{"formula": "trigonal HgSiAsH", "sg": "P3m1", "xc": "HSE06", "theoretical bandgap energy [eV]": 1.89}
{"formula": "rhombohedral aluminium trifluoride", "xc": "r2SCAN", "remark": "doubtful: two programs disagree under PBEsol", "Poisson's ratio νH in the Hill approximation": -0.005}
{"formula": "cubic triiron aluminide (Fe3Al)", "sg": "Fm-3m", "xc": "PBEsol", "min. optical phonon freq. at Γ (imag. as negative) [cm^-1]": 216.2}
{"formula": "orthorhombic SiGe5", "sg": "Imm2", "xc": "GFN1-xTB (tight binding)", "remark": "without LO-TO splitting", "maximum zone-center phonon frequency (no LO-TO splitting) [cm^-1]": 311}
{"formula": "tetragonal zinc gallium telluride (ZnGa2Te4)", "sg": "P-42m", "xc": "WC", "theoretical bandgap energy [eV]": 0.63, "measured": "ZnGa2Te4 (defect chalcopyrite (uncertain)): band gap 1.35 eV (298 K)"}
{"formula": "tetragonal PtRh2LuB", "sg": "P4/mmm", "xc": "r2SCAN", "mean atomic volume [Å^3/atom]": 14.6}
{"formula": "tetragonal Mg2SiS4", "sg": "I-42m", "xc": "r2SCAN", "theoretical bandgap energy [eV]": 4.14}
{"formula": "cubic In3AlP4", "sg": "P-43m", "case": "-1% [111] uniaxial strain", "xc": "r2SCAN", "static relative permittivity": 11.6}
{"formula": "CsK2H6N3", "sg": "Cm", "xc": "r2SCAN", "mean atomic volume [Å^3/atom]": 15.5}
{"formula": "tetragonal RuSrSi3", "sg": "I4mm", "xc": "r2SCAN", "mean atomic volume [Å^3/atom]": 18.1}
{"formula": "cubic calcium hexafluoroplumbate(IV) (CaPbF6)", "sg": "Fm-3m", "case": "under an applied pressure of 2 GPa", "xc": "PBEsol", "remark": "without LO-TO splitting", "maximum zone-center phonon frequency (no LO-TO splitting) [cm^-1]": 588}
{"formula": "cubic RuYNaH6", "sg": "F-43m", "case": "under biaxial strain of -2.4% in the (111) plane", "xc": "PBEsol", "min. optical phonon freq. at Γ (imag. as negative) [cm^-1]": 173.5, "direction-averaged optical dielectric constant": 5.624, "static refractive index n(0) averaged over directions": 2.372, "ne − no": -0.009}
{"formula": "trigonal BiTl4", "sg": "P-3m1", "xc": "HISS", "theoretical bandgap energy [eV]": 0.00}
{"formula": "Rb2NaGaI4", "sg": "P2/m", "case": "at 1 GPa", "xc": "r2SCAN", "remark": "without LO-TO splitting", "maximum zone-center phonon frequency (no LO-TO splitting) [cm^-1]": 135}
{"formula": "Pt2Ag3Au3", "sg": "Fmmm", "xc": "PBEsol", "mean atomic volume [Å^3/atom]": 16.3}
{"formula": "tetragonal AuCoP", "sg": "P4/nmm", "xc": "LDA", "min. optical phonon freq. at Γ (imag. as negative) [cm^-1]": 68.67}
{"formula": "V2WB6", "sg": "R-3m", "xc": "r2SCAN", "min. optical phonon freq. at Γ (imag. as negative) [cm^-1]": 194.2}
{"formula": "monoclinic Ag2BaSiTe2SSe", "sg": "Cm", "xc": "HSE06", "theoretical bandgap energy [eV]": 1.50}
{"formula": "C15 Laves phase V2Ta", "xc": "PET-MAD-S 1.6 (machine-learned potential)", "mean atomic volume [Å^3/atom]": 14.9, "measured": "volume 15.29 Å³/atom (diffraction)"}
{"formula": "rhombohedral Sc3N", "sg": "R-3c", "xc": "r²SCAN+rVV10", "remark": "doubtful: it includes the strain energy of another functional's geometry", "E_form [eV/atom]": -1.01}
{"formula": "rhombohedral ZnNa4As2", "sg": "R-3m", "case": "under biaxial strain of -2.4% in the (0001) plane", "xc": "PBEsol", "mean atomic volume [Å^3/atom]": 25.5}
{"formula": "tetragonal SnZnMn", "sg": "P4/nmm", "xc": "SevenNet-0 (machine-learned potential)", "remark": "not the ground state", "compression modulus [GPa]": 60}
{"formula": "CdMg5S5Se", "sg": "P3m1", "xc": "PET-OMAD-S (machine-learned potential)", "compression modulus [GPa]": 55}
{"formula": "orthorhombic PbHgCu2S2Te2", "sg": "Fmm2", "xc": "MS-PBEl", "remark": "doubtful: it includes the strain energy of another functional's geometry", "E_form [eV/atom]": -0.08}